Calculated properties

crystal, symmetry, case, method, volume [Å³/atom], measured
KInTe2, I-42d, -, r2SCAN+rVV10, 38.9, "KInTe2 (I4/mcm): volume 33.78 Å³/atom (296 K, diffraction)"
MgMnRh2, P4/mmm, -, r²SCAN, 14.2, -
TlSb (thallium antimonide), F-43m, -, r²SCAN, 37.5, TlSb (Pm-3m): volume 28.76 Å³/atom (diffraction)
K2MnIrO6, R3, -, r²SCAN, 14.0, -
Cd3SbI3, Pm, -, r²SCAN, 41.7, -
FrCsSe2, Imm2, -, r²SCAN, 50.3, -
K2Lu5Au3O10, R3m, -, r2SCAN+rVV10, 15.2, -
Pd5Tl, P-62m, -, r²SCAN, 16.0, -
Li2BeSi, F-43m, -, r²SCAN, 11.8, -
Li2VIO7, P-1, -, r2SCAN+U, 11.9, -
ScCr6Ge6, P6/mmm, without spin polarization, r²SCAN, 13.8, -
Cs2ThO3, C2/m, -, r2SCAN+rVV10, 22.0, -